Calculated properties

Mg₂BeHgZn₂S₆ in C2; DD-RSH-CAM; theoretical band gap: 3.77 eV
ordered ZnTe₀.₅Se₀.₅ in Cm, biaxial ε∥ = +2.4%, (001) plane; hybrid DFT (HSE06); theoretical band gap: 2.11 eV; vs measured: unstrained ZnTe0.5Se0.5 (alloy, F-43m): band gap 2.12 eV
LaAuSeTe in R3̄m, lattice parameters set to LaAgSeTe values; DFT (r2SCAN); theoretical band gap: 0.00 eV
CsNaO in P4/nmm; hybrid DFT (HSE06); theoretical band gap: 2.58 eV
Ba₂AlAu in Amm2, lattice parameters set to Ba₂MgAu values; DFT (PBEsol); theoretical band gap: 0.00 eV
β-Ga₂O₃ in C2/m, biaxial ε∥ = -2%, (001) plane; hybrid DFT (HSE06); theoretical band gap: 4.37 eV; vs measured: unstrained Ga2O3 (monoclinic, C2/m): band gap 4.9 eV
Li₄OBr₂ in I4/mmm; DD-RSH-CAM; theoretical band gap: 7.48 eV
Nb2Al in I4/mmm; OFR2; theoretical band gap: 0.00 eV; vs measured: Nb2Al (P42/mnm): band gap 0 eV (a metal, no gap)
Ca3SnF2 in Cmcm, +1.6% biaxial strain in the (001) plane, other dimensions held; PBE0+SOC; theoretical band gap: 2.03 eV
Sr2STe in P4/mmm; LDA (VWN); theoretical band gap: 1.83 eV
AlB₃P₂Bi₂ in Cmm2; r2SCAN-L; theoretical band gap: 0.00 eV
Pd₂CuSn in I4/mmm, (010) plane strained biaxially by -4.5%, remaining dimensions unchanged; TM; theoretical band gap: 0.00 eV
lime (CaO), uniaxial [110] strain of +3%; DD-RSH-CAM; theoretical band gap: 6.86 eV; vs measured: unstrained CaO (Fm-3m): band gap 6.9 eV (direct, from optical data)
Ba₂Mg₃Si in R3̄m; mBEEF; theoretical band gap: 0.00 eV
K₃VO₄ in I4̄2m, biaxial ε∥ = +1%, (001) plane; LMBJ; theoretical band gap: 5.15 eV
CsGeSbI₆ in P312; TPSSh; theoretical band gap: 3.02 eV
Sn₃O₄ in P2₁/c, uniaxial [001] strain of +2%; hybrid DFT (HSE06); theoretical band gap: 2.45 eV; vs measured: Sn3O4 (P21/c): band gap 2.61 eV (nanostructure, diffuse reflectance)
Ga4Al2P5Sb in P3m1, on the lattice of Ga4Al2As5Sb; HLE17 (remark: doubtful: the gap is so narrow that the bands may be crossed or inverted); theoretical band gap: 0.03 eV
MgSc₂N in P6₃/mmc; DFT (LDA); theoretical band gap: 0.00 eV
ScZr₂AgCu₂Al₃ in Amm2; WC; theoretical band gap: 0.00 eV
SrGa2B2O7 in R32; hybrid DFT (HSE06); theoretical band gap: 5.72 eV
InAlB₂N₄ in Pmm2; PBEsol+D3; theoretical band gap: 2.17 eV
Hf₂CuIr in Fm3̄m; hybrid DFT (HSE06); theoretical band gap: 0.00 eV
dehydroxylated pyrophyllite (Al2Si4O11) in P-1, +1.5% biaxial strain in the (001) plane; evGW@r2SCAN; theoretical band gap: 8.32 eV
ordered Ga₀.₇₅Al₀.₂₅N in R3m, uniaxial [112̄0] strain of -1.6%; r2SCAN+rVV10; theoretical band gap: 2.58 eV; vs measured: Ga0.75Al0.25N (alloy, amorphous): optical gap 4.1 eV (film, from transmission cutoff near 300 nm, UV-visible transmission)
Ge5S2Te3 in Cm; B3LYP; theoretical band gap: 1.25 eV
Ag₂In₂GeO₆ in C2/m; DFT (r2SCAN); theoretical band gap: 0.99 eV
PdPt in C2/m; DFT (PBEsol); theoretical band gap: 0.00 eV
LiPd₂Au₉ in P3̄m1; hybrid DFT (HSE06); theoretical band gap: 0.00 eV
3R-ZrCl₂; r2SCAN+rVV10; theoretical band gap: 1.03 eV
cubic ZnTe, biaxial ε∥ = +1.5%, (111) plane; hybrid DFT (HSE06); theoretical band gap: 2.03 eV; vs measured: unstrained ZnTe (F-43m): band gap 2.39 eV (2 K)
Ba2SiO4 in I4/mmm; DD-RSH-CAM; theoretical band gap: 5.89 eV